{"compound": "GeO2", "space_group": "Ama2, orthorhombic", "experiment": "GeO2 (rutile, P42/mnm): band gap 4.68 eV (10 K, optical absorption)", "method": "DFT (LDA)", "theoretical direct gap Eg,dir [eV]": 3.747}
{"compound": "Ta2NbSn2", "space_group": "P4/mbm", "method": "DFT-PBEsol", "mean atomic volume [Å³ per atom]": 19.3}
{"compound": "Li3RhO4", "space_group": "Cmmm, orthorhombic", "method": "LAK", "remark": "not the ground state", "magnetic moment [μ_B/atom]": 0.25}
{"compound": "TiRu7", "space_group": "Fm-3m, cubic", "method": "GFN1-xTB (tight binding)", "mean atomic volume [Å³ per atom]": 14.2}
{"compound": "V3Zn6Al2Ga", "space_group": "C2/m, monoclinic", "system": "at 4 GPa", "method": "hybrid DFT (HSE06)", "theoretical band gap Eg [eV]": 0.00}
{"compound": "Sn2CN4", "space_group": "Aea2, orthorhombic", "system": "+2.4% uniaxial strain along [001]", "method": "DFT (r2SCAN)", "remark": "without LO-TO splitting", "ω_max(Γ) [1/cm]": 2184}
{"compound": "Zr5Ru3", "space_group": "P4/mmm, tetragonal", "method": "DFT-PBEsol", "E_form [eV/atom]": -0.47}
{"compound": "epsilon-InSe", "system": "-1.2% biaxial strain in the (0001) plane", "experiment": "unstrained InSe (P-6m2): band gap 1.31 eV (4 K, near-band-edge photoluminescence peak)", "method": "vdW-DF3-opt2", "theoretical direct gap Eg,dir [eV]": 0.542}
{"compound": "Ga2Te5", "space_group": "I4/m", "system": "+2.4% uniaxial strain along [001], other dimensions held", "method": "r²SCAN+D4", "ε∞ (isotropic average)": 11.80, "mean long-wavelength refractive index": 3.436}
{"compound": "Ag2GeSTe2", "space_group": "P3m1", "method": "DFT (r2SCAN)", "mean atomic volume [Å³ per atom]": 22.8}
{"compound": "PdInSn", "space_group": "P63mc, hexagonal", "method": "DFT-PBEsol", "theoretical band gap Eg [eV]": 0.00}
{"compound": "B3PAsSb", "space_group": "Cm, monoclinic", "system": "-1.6% uniaxial strain along [100]", "method": "GLLB-SC", "theoretical band gap Eg [eV]": 1.09}
{"compound": "Y2C3N6", "space_group": "C2/m, monoclinic", "method": "vdW-DF-C09", "theoretical band gap Eg [eV]": 2.23}
{"compound": "Sc4ZrCu", "space_group": "P4/mmm, tetragonal", "method": "DFT (r2SCAN)", "mean atomic volume [Å³ per atom]": 22.1}
{"compound": "InPS2Se2", "space_group": "C2, monoclinic", "method": "r²SCAN+D3(BJ)", "total (electronic + ionic) dielectric constant": 9.2}
{"compound": "Al4NPAs2", "space_group": "Pm, monoclinic", "method": "DFT (r2SCAN)", "mean atomic volume [Å³ per atom]": 18.5}
{"compound": "Zr2TiNbN4", "space_group": "P3m1", "method": "HISS", "near-Fermi-level density of states (DOS, window half-width ≈ 0.2 eV) [states/eV per atom]": 0.314}
{"compound": "EuSc2O4I", "space_group": "P4/mmm, tetragonal", "method": "DFT-PBEsol", "mean atomic volume [Å³ per atom]": 16.0}
{"compound": "CuSnBi", "space_group": "F-43m, cubic", "method": "PET-OMAD-S (machine-learned potential)", "E_form [eV/atom]": 0.07}
{"compound": "InGeTe2", "space_group": "R-3m, rhombohedral", "system": "+1.5% biaxial strain in the (0001) plane", "method": "PET-OMAD-S (machine-learned potential)", "frequency of the lowest Γ-point optical mode (negative values denote imaginary frequencies) [1/cm]": 64.36}
{"compound": "AgIn2", "space_group": "P4/nmm", "method": "DFT (LDA)", "remark": "doubtful: it includes the strain energy of another functional's geometry", "E_form [eV/atom]": 0.02}
{"compound": "Ge4SF6", "space_group": "R3, rhombohedral", "system": "at 1.5 GPa", "method": "r²SCAN+D3(BJ)", "mean atomic volume [Å³ per atom]": 16.4}
{"compound": "AlSiP", "space_group": "P3m1", "system": "-3% biaxial strain in the (0001) plane", "method": "DFT-PBEsol", "E_strain [meV per atom]": 23.52, "average of the two in-plane principal stresses (tension taken as positive) [GPa]": -6.323}
{"compound": "cubic perovskite SrFeO3", "space_group": "Pm-3m, cubic", "system": "+1.5% biaxial strain in the (110) plane", "experiment": "unstrained SrFeO3 (cubic perovskite, Pm-3m): ordered moment 2.7 μB (for Fe, spiral order, near-stoichiometric oxygen)", "method": "LDA+SOC", "near-Fermi-level density of states (DOS, window half-width ≈ 0.2 eV) [states/eV per atom]": 0.246, "maximum spin magnetic moment on a single atom [μ_B]": 2.740, "highest atom-resolved orbital moment mL in absolute value [μ_B]": 0.020}